DFT results

- C16H10HgN4S4 (C2, monoclinic), under 2 GPa pressure: HSE06+D3 unit-cell edge length a 22.61 Å, lattice constant b 4.703 Å, cell parameter along the c axis 7.835 Å, calculated density 2.484 g/cm^3, ⟨d_NN⟩ 1.256 Å, minimum distance from S to its nearest neighbors 1.629 Å [experiment: C16H10HgN4S4 (C2): a = 23.066, b = 5.003, c = 8.022 Å (single crystal, 105 K, single-crystal diffraction, on the paper's own axes)]
- InAlB2N4 (I-42m): DFT (r2SCAN) theoretical band gap E_g 3.23 eV
- C12H4P2Se2 (P-1, triclinic): r²SCAN+D3(BJ) average volume per atom 14.4 Å³ per atom
- Mg2AsN3 (Cmce, orthorhombic), in the unit cell of Mg2PN3: DSH theoretical lowest direct band-gap energy E_dir 4.601 eV
- ordered Al2Sn0.5Si0.5Te (I-4, tetragonal), biaxial ε_∥ = +2%, (001) plane: hybrid DFT (HSE06) theoretical lowest direct band-gap energy E_dir 1.502 eV, energy relative to the unstrained structure 5.653 meV/atom, mean in-plane stress σ_∥ (positive = tensile) 1.571 GPa
- NbCr4Mo2 (R-3m, rhombohedral): DFT (PBEsol) DOS within ~0.2 eV of E_F 0.642 states/eV per atom
- CdPb4Se5 (I4/mmm): vdW-DF3-opt1 theoretical lowest direct band-gap energy E_dir 0.628 eV
- Hf3Sn (Pm-3m, cubic): LDA+U average volume per atom 20.3 Å³ per atom
- Pb2AgCuS2F2 (P-4m2, tetragonal): AM05 average volume per atom 17.6 Å³ per atom
- Co3Ag3Cu (Cm, monoclinic): optB88-vdW net magnetic moment μ 0.71 μ_B/atom
- ordered In0.25Al0.75Sb0.25As0.75 (P3m1, trigonal): DFT (LDA) theoretical lowest direct band-gap energy E_dir 0.392 eV
- CdBe7S5Se3 (P3m1, trigonal): DFT (r2SCAN) average volume per atom 16.7 Å³ per atom